DFT results

| formula | space group | system | method | calculated band gap [eV] | observed |
|---|---|---|---|---|---|
| cesium triiodide | Pnma, no. 62 | (001) surface, 5.0 Å thick film | HSE06@PBE | 3.02 | bulk CsI3 (Pnma): band gap 1.79 eV (single crystal) |
| Cs2Te3 (cesium telluride) | Cmc21, no. 36 | - | PW91 | 0.48 | - |
| hcp Zn | P63/mmc | (10-10) surface, 9.1 Å film | DFT (PBE) | 0.00 | bulk Zn (P63/mmc): band gap 0 eV (a metal, no gap) |
| Ga2Al3As5 (gallium aluminum arsenide) | - | (100)-oriented film, film thickness ~8 Å, {110}-oriented with respect to the parent cubic axes, Sb in place of the outermost As | PBE0@PBE | 1.79 | - |